We ran r2SCAN+D3(BJ) on TiF2Cl2 (Cmmm) (+1% biaxial strain in the (010) plane) and found that its average volume per atom is 23 A^3/atom.
When ordered Cd0.5Zn0.5Te (P-4m2) (-2.4% biaxial strain in the (110) plane) is calculated with r2SCAN meta-GGA, the directionally averaged hole effective mass (harmonic mean) is 0.215 m0, the strain energy is 6.279 meV/atom and the average of the two in-plane principal stresses (tension taken as positive) is -1.355 GPa.
We ran HSE06@PBE on zinc-blende boron nitride (+2% biaxial strain in the (001) plane) and found that its calculated minimum vertical band gap is 10.09 eV. Measurements on BN (hexagonal (layered), P63/mmc) find a smallest direct gap of 6.42 eV (film, 300 K, photocurrent excitation spectroscopy).
We ran DFT (PBEsol) on Cr6Cu2CN (Fm-3m) (+3.6% biaxial strain in the (111) plane) and found that its a is 7.604 angstrom, its crystallographic density D_x is 7.051 g cm⁻³, its average nearest-neighbor distance ⟨d_NN⟩ is 2.039 angstrom, its minimum first-shell distance around Cr is 1.891 angstrom, its distance from Cr to its farthest first-shell neighbor is 1.911 angstrom and its lattice strain perpendicular to the (111) planes is -3.852 %.
When ordered Ta1.5Nb1.5Ge (R32) (+1.5% uniaxial strain along [0001]) is calculated with DFT (PBEsol), the mean strain normal to the load axis is -0.529 %.
We ran HSE06 hybrid DFT on Cd4S2SeTe (P3m1) and found that its calculated minimum vertical band gap is 0.766 eV.
When CdMgSSe (Pmm2) is calculated with r2SCAN meta-GGA, the crystallographic density D_x is 4.003 g cm⁻³, the average nearest-neighbor distance ⟨d_NN⟩ is 2.515 angstrom, the a is 4.175 angstrom, the b lattice parameter is 4.194 angstrom, the c-axis lattice parameter is 5.869 angstrom and the average distance from the Mg site to its 4 nearest neighbors is 2.515 angstrom.
We ran PET-MAD-S 1.6 (machine-learned potential) on GeYSbS4 (I-4m2) (at 3 GPa) and found that its average volume per atom is 22 A^3/atom.
When HfTi2W3N6 (P3m1) (+1% biaxial strain in the (0001) plane) is calculated with PET-OMAD-S (machine-learned potential), the average volume per atom is 10 A^3/atom.
We ran HSE06 hybrid DFT on an isolated sheet of indium monosulfide (+2.4% biaxial strain in its plane) and found that its ionization potential (IP) is 6.8 eV.
We ran DFT (PBEsol) on In2GaAlN4 (I-4) (+1.5% shear strain between [100] and [001]) and found that its strain energy is 1.076 meV/atom and its shear stress σ_s is 1.765 GPa.
When LaLuAl2O6 (R32) is calculated with PET-MAD-S 1.6 (machine-learned potential), the average volume per atom is 10 A^3/atom.
When SbVTe4 (P-6m2) is calculated with DFT-LDA (remark: doubtful: it includes the strain energy of another functional's geometry), the formation enthalpy is -0.1 eV/atom.
We ran DFT (PBEsol) on Ba2MnVSb4 (I-4m2) (remark: not the ground state) and found that its a is 4.346 angstrom, its c-axis lattice parameter is 24.16 angstrom, its crystallographic density D_x is 6.315 g cm⁻³, its average nearest-neighbor distance ⟨d_NN⟩ is 2.970 angstrom, its minimum first-shell distance around Ba is 3.502 angstrom and its distance from Ba to its farthest first-shell neighbor is 3.546 angstrom.
We ran DFT (PBE) on SRO (I4/mcm) (-0.8% biaxial strain in the (100) plane) and found that its net spin moment is 0.4 μB/atom. In the lab, unstrained SrRuO3 (orthorhombic distorted perovskite (GdFeO3 type), Pnma) shows a saturation moment per atom of 0.28 μB (high-field magnetization).
We ran DFT (PBE) on GaInO3 (R3c) (+3% biaxial strain in the (0001) plane, other dimensions held) and found that its effective mass of electrons is 0.13 m0.